FeBeSi (space group P4/nmm)
functional: r²SCAN
Young's modulus of elasticity: 365 GPa

VSiF6 (space group P312)
functional: r²SCAN+U
volume: 11 Å3/atom

HBO2 (space group No. 19)
functional: HSE06
calculated Eg: 8.8 eV

FrIF (space group No. 14)
functional: r²SCAN+rVV10
net magnetic moment μ: 0.0 μ_B/atom

BaCuO2 (space group No. 62)
functional: PBEsol
volume: 16 Å3/atom

LiCoPdF6 (space group R3), transition: Curie
functional: r²SCAN linear response
Curie-Weiss temperature from linear response: -353 K
energy width of the spin-wave dispersion from a linear-response (LR) calculation: 203 meV
spin stiffness D from linear-response theory: 868 meV Å²

MnCo3C (space group No. 221), transition: Curie
functional: r²SCAN linear response
Curie-Weiss temperature from linear response: 1024 K
energy width of the spin-wave dispersion from a linear-response (LR) calculation: 554 meV
spin stiffness D from linear-response theory: 393 meV Å²

Rb3MgH5 (space group I4/mcm)
functional: PBE
volume: 22 Å3/atom
measured: Rb3MgH5 (P4/ncc): volume = 22.23 Å³/atom (diffraction)